Simulation summary

Formula & Symmetry & System & Method & Remark & Result & lab value \\
\hline
CoCuGeSi & Pm & -1.6% uniaxial deformation along [010] & DFT-PBE & - & density of states within about 0.2 eV of the Fermi level 0.357 states/eV per atom; energy relative to the unstrained cell 0.802 meV/atom; uniaxial stress, positive in tension -0.806 GPa & - \\
CrWN2 & R-3m & fixed CrNbN2 cell & DFT-PBEsol & - & density of states within about 0.2 eV of the Fermi level 0.688 states/eV per atom; mean Fermi velocity 4.271 10⁵ m/s; spin polarisation near the Fermi level 17.28 %; largest spin moment on one atom 1.964 μB & - \\
VReS2Te2 & P-6m2 & +1.5% equibiaxial strain in (0001) & rev-vdW-DF2 & - & density of states within about 0.2 eV of the Fermi level 0.754 states/eV per atom; energy relative to the unstrained cell 4.436 meV/atom; mean in-plane stress, positive in tension 2.044 GPa & - \\
ZrBr & R-3m & under biaxial strain of +2.4% in the (0001) plane, other dimensions fixed & vdW-DF-cx & doubtful & density of states within about 0.2 eV of the Fermi level 0.167 states/eV per atom & - \\
CeTi2Sn2Sb & P4mm & fixed CeTi2Ge2Sb cell & DFT-PBEsol & - & density of states within about 0.2 eV of the Fermi level 1.756 states/eV per atom; spin polarisation near the Fermi level 36.67 %; largest spin moment on one atom 0.522 μB & - \\
Ba2PTaO6 & P4/mmm & - & MS2 & - & density of states within about 0.2 eV of the Fermi level 0.047 states/eV per atom & - \\
Ti4In2CN & P-3m1 & - & DFT-PBEsol & - & density of states within about 0.2 eV of the Fermi level 0.400 states/eV per atom & - \\
LiTiO2 & R-3m & - & r2SCAN+rVV10 & - & density of states within about 0.2 eV of the Fermi level 0.525 states/eV per atom; mean Fermi velocity 2.904 10⁵ m/s & - \\
hexagonal VSi2 & - & - & vdW-DF-cx & - & density of states within about 0.2 eV of the Fermi level 0.579 states/eV per atom & - \\
RuFeAl2 & P4/mmm & external pressure of 6 GPa & DFT-PBE & - & density of states within about 0.2 eV of the Fermi level 0.901 states/eV per atom; mean Fermi velocity 3.606 10⁵ m/s; spin polarisation near the Fermi level -45.56 %; largest spin moment on one atom 0.787 μB & - \\
AgGaSSe & P3m1 & - & PBE+D4 & - & density of states within about 0.2 eV of the Fermi level 0.551 states/eV per atom & - \\
CaF2-type CoSi2 & - & -1.5% equibiaxial strain in (001) & WC & - & density of states within about 0.2 eV of the Fermi level 0.338 states/eV per atom; mean Fermi velocity 7.523 10⁵ m/s & - \\
WMo4 & I4/m & +1.5% biaxial strain in the (100) plane & DFT-r2SCAN & - & density of states within about 0.2 eV of the Fermi level 0.529 states/eV per atom & - \\
CaAgGaSb2 & P3m1 & - & DFT-PBEsol & - & density of states within about 0.2 eV of the Fermi level 0.285 states/eV per atom & - \\
Cr2Tl & I4/mmm & -1.5% equibiaxial strain in (001) & DFT-PBE & - & density of states within about 0.2 eV of the Fermi level 0.965 states/eV per atom; mean Fermi velocity 2.855 10⁵ m/s; energy relative to the unstrained cell 2.658 meV/atom; mean in-plane stress, positive in tension -1.856 GPa & - \\
PtNi & P4/nmm & - & DFT-PBEsol & - & density of states within about 0.2 eV of the Fermi level 1.601 states/eV per atom; mean Fermi velocity 2.661 10⁵ m/s; spin polarisation near the Fermi level -53.52 %; largest spin moment on one atom 0.727 μB & Ni0.5Pt0.5 (alloy, Fm-3m): ordered moment 0.28 μB (for Ni, magnetic diffuse neutron scattering) \\